Crystal, Symmetry, Functional, Remark, Result, measured
D019 Ti3In, P63/mmc, DFT (r2SCAN), -, volume 18.0 Å³ per atom, -
gamma-Fe, -, DFT-PBEsol, not the ground state, electronic DOS in a window of about ±0.2 eV centered on the Fermi energy 1.593 states/eV per atom; average vF 3.674 10⁵ m/s; spin polarization around the Fermi energy 7.50 %; maximum local spin moment 0.965 Bohr magnetons, "ordered moment = 0.7 μB (fcc, for Fe, metastable fcc phase)"
ScTaO4, "C2/c, #15", r²SCAN+D3(BJ), -, volume 10.9 Å³ per atom, -
NiAs-type PtSb, -, PET-OMAD-S (machine-learned potential), -, volume 20.6 Å³ per atom, volume = 20.10 Å³/atom (diffraction)